Computed values

| Formula | Space group | System | Theory | Volume [Å³ per atom] | lab value |
|---|---|---|---|---|---|
| rhombohedral InAl$_{3}$O$_{6}$ | R$\bar{3}$ | - | r2SCAN meta-GGA | 10.0 | - |
| anatase-type SnO2 | I41/amd | - | DFT-LDA | 13.5 | SnO2 (P42/mnm): volume = 11.91 Å³/atom (diffraction) |
| zincblende zinc(II) sulfide | - | - | DFT-LDA | 19.0 | volume = 19.78 Å³/atom (diffraction) |
| orthorhombic TaVCN | Pmm2 | at p = 4 GPa | PET-MAD-S 1.6 (machine-learned potential) | 9.9 | - |
| Ti2Ta2NbRu5 | P4/mmm | - | SevenNet-0 (machine-learned potential) | 15.5 | - |
| hexagonal trichloroborane | P6$_{3}$/m | - | r2SCAN meta-GGA | 24.3 | volume = 26.21 Å³/atom (diffraction) |
| rhombohedral Li$_{2}$VBiO$_{6}$ | R3 | - | DFT (PBEsol) | 11.0 | - |
| orthorhombic CoNiSi$_{2}$ | Pmm2 | -1% [001] uniaxial strain | DFT (PBEsol) | 11.0 | - |
| trigonal Nb$_{4}$CP$_{3}$ | P3m1 | - | DFT-LDA | 14.3 | - |
| fluorite-type CoSi2 | Fm-3m | - | PET-OMat-S (machine-learned potential) | 12.8 | volume = 12.87 Å³/atom (diffraction) |
| TiTaAl6 | Cmmm | -3% biaxial strain in the (001) plane | DFT-LDA | 14.4 | - |
| Hf4SSe6Te | P3m1 | -1.5% uniaxial strain along [1-100] | PBE+D3(BJ) | 24.1 | - |
| WMo3S6Te2 | Imm2 | -1.5% biaxial strain in the (010) plane | PET-OMAD-S+D3(BJ) (machine-learned potential) | 17.8 | - |
| hexagonal NdFeCuSi$_{3}$ | P$\bar{6}$m2 | - | PET-OMat-S (machine-learned potential) | 15.0 | - |
| trigonal CdZnSSe | P3m1 | - | Stillinger-Weber (force field) | 23.6 | - |
| wurtzite SiGe | P63mc | started as wurtzite | DFT (PBE) | 22.1 | - |